{"formula": "hexagonal TiHf2B6", "sg": "P6/mmm", "xc": "HSE06", "electronic density of states near the Fermi level (within about 0.2 eV) [states/eV per atom]": 0.089}
{"formula": "rhombohedral InAl4N2Sb3", "sg": "R3m", "xc": "GGA-PBEsol", "remark": "doubtful", "electronic density of states near the Fermi level (within about 0.2 eV) [states/eV per atom]": 0.248}
{"formula": "cubic ZnCu2", "sg": "Fd-3m", "xc": "HSE06", "electronic density of states near the Fermi level (within about 0.2 eV) [states/eV per atom]": 0.309}
{"formula": "tetragonal ZrIrPtZn", "sg": "I-4m2", "xc": "HSE12s+SOC", "electronic density of states near the Fermi level (within about 0.2 eV) [states/eV per atom]": 0.256, "Fermi-surface average of vF [10⁵ m/s]": 8.475}
{"formula": "Ca2HfZrP4", "sg": "P2/m", "case": "on the lattice of Sr2HfZrP4", "xc": "GGA-PBEsol", "electronic density of states near the Fermi level (within about 0.2 eV) [states/eV per atom]": 0.148}
{"formula": "cubic NiSi2", "sg": "Fm-3m", "case": "(111) plane strained biaxially by +3.6%, remaining dimensions unchanged", "xc": "GAM", "electronic density of states near the Fermi level (within about 0.2 eV) [states/eV per atom]": 0.318, "Fermi-surface average of vF [10⁵ m/s]": 6.704, "direction-averaged Drude plasma frequency [eV]": 5.648, "Drude ħω_p (ab-plane component) [eV]": 5.730, "Drude plasma frequency for light polarized along c [eV]": 5.478, "orientation-averaged ρλ product [10⁻¹⁶ Ω m²]": 12.23, "lab value": "unstrained NiSi2 (Fm-3m): plasma energy 4.6 eV (Drude fit to optical constants); unstrained NiSi2 (Fm-3m): plasma energy 4.6 eV"}
{"formula": "tetragonal NiCu2", "sg": "I4/mmm", "case": "-2.4% strain along the [110] axis, no transverse cell relaxation", "xc": "r²SCAN", "electronic density of states near the Fermi level (within about 0.2 eV) [states/eV per atom]": 0.575, "Fermi-surface average of vF [10⁵ m/s]": 5.132, "elastic strain energy [meV per atom]": 4.623, "uniaxial stress (tension positive) [GPa]": -5.831}
{"formula": "tetragonal Zr2Sn", "sg": "I4/mmm", "xc": "r²SCAN", "electronic density of states near the Fermi level (within about 0.2 eV) [states/eV per atom]": 0.532, "Fermi-surface average of vF [10⁵ m/s]": 2.975, "GH [GPa]": 53.56, "E_Hill [GPa]": 138.2, "elastic constant C11 [GPa]": 152.1, "elastic constant C12 [GPa]": 109.7}
{"formula": "trigonal In2AuSn2", "sg": "P3m1", "xc": "r²SCAN+SOC", "electronic density of states near the Fermi level (within about 0.2 eV) [states/eV per atom]": 0.392}
{"formula": "tetragonal YNi2Al", "sg": "P4/mmm", "xc": "r²SCAN", "electronic density of states near the Fermi level (within about 0.2 eV) [states/eV per atom]": 0.582, "Fermi-surface average of vF [10⁵ m/s]": 4.819, "direction-averaged Drude plasma frequency [eV]": 5.532, "Drude ħω_p (ab-plane component) [eV]": 5.413, "Drude plasma frequency for light polarized along c [eV]": 5.763, "orientation-averaged ρλ product [10⁻¹⁶ Ω m²]": 9.184}
{"formula": "hexagonal Mg4IrRhSn2", "sg": "P-6m2", "xc": "HSE06", "electronic density of states near the Fermi level (within about 0.2 eV) [states/eV per atom]": 0.312}
{"formula": "Y2Sc2Ge2N", "sg": "I4/mmm", "xc": "r²SCAN", "electronic density of states near the Fermi level (within about 0.2 eV) [states/eV per atom]": 0.801}
{"formula": "tetragonal Nb3HfCN3", "sg": "P4mm", "xc": "r²SCAN", "electronic density of states near the Fermi level (within about 0.2 eV) [states/eV per atom]": 0.417}
{"formula": "trigonal Zr2SSeTe2", "sg": "P3m1", "case": "lattice fixed to that of Mo2SSeTe2", "xc": "r²SCAN+D3(BJ)", "electronic density of states near the Fermi level (within about 0.2 eV) [states/eV per atom]": 0.814}
{"formula": "cubic K2NaAgF6", "sg": "Fm-3m", "case": "lattice fixed to that of K2NaCuF6", "xc": "SCAN", "remark": "doubtful: a missing or small moment may come from starting with too little spin, or none", "electronic density of states near the Fermi level (within about 0.2 eV) [states/eV per atom]": 0.883}
{"formula": "monoclinic NiV2Te4", "sg": "C2/m", "xc": "r²SCAN+rVV10", "electronic density of states near the Fermi level (within about 0.2 eV) [states/eV per atom]": 0.746}
{"formula": "Ca3La2", "sg": "R-3m", "case": "at 2 GPa", "xc": "GGA-PBEsol", "electronic density of states near the Fermi level (within about 0.2 eV) [states/eV per atom]": 1.393}
{"formula": "orthorhombic MoIrGe", "sg": "Imma", "xc": "rVV10", "electronic density of states near the Fermi level (within about 0.2 eV) [states/eV per atom]": 0.582}
{"formula": "cubic Zr6GaSb", "sg": "Pm-3", "case": "lattice fixed to that of Ta6GaSb", "xc": "LAK", "electronic density of states near the Fermi level (within about 0.2 eV) [states/eV per atom]": 1.159}
{"formula": "tetragonal Rb2CuF5", "sg": "P4/mmm", "xc": "GGA-PBEsol", "remark": "not the ground state", "electronic density of states near the Fermi level (within about 0.2 eV) [states/eV per atom]": 0.413, "spin polarization P close to the Fermi level [%]": 79.41, "largest local spin magnetic moment μ_spin [μ_B]": 0.579}
{"formula": "rhombohedral GaAl4N2As3", "sg": "R3m", "case": "+1.5% isotropic strain within the (0001) plane", "xc": "HSE06", "electronic density of states near the Fermi level (within about 0.2 eV) [states/eV per atom]": 0.024, "elastic strain energy [meV per atom]": 4.687, "average in-plane stress (tensile positive) [GPa]": 2.803}
{"formula": "orthorhombic ScV5", "sg": "Cmmm", "case": "lattice fixed to that of ScMo5", "xc": "WC", "electronic density of states near the Fermi level (within about 0.2 eV) [states/eV per atom]": 1.602}
{"formula": "orthorhombic Sr3Fe2O5", "sg": "Immm", "xc": "GGA-PBEsol", "electronic density of states near the Fermi level (within about 0.2 eV) [states/eV per atom]": 0.492, "spin polarization P close to the Fermi level [%]": -69.78, "largest local spin magnetic moment μ_spin [μ_B]": 2.190, "lab value": "ordered moment 2.76 μB (for Fe, at 1.4 K, by neutron diffraction, on a powder)"}
{"formula": "tetragonal LaPtIn3", "sg": "I4mm", "case": "-1% isotropic strain within the (001) plane", "xc": "r²SCAN", "electronic density of states near the Fermi level (within about 0.2 eV) [states/eV per atom]": 0.438, "elastic strain energy [meV per atom]": 0.377, "average in-plane stress (tensile positive) [GPa]": -0.480}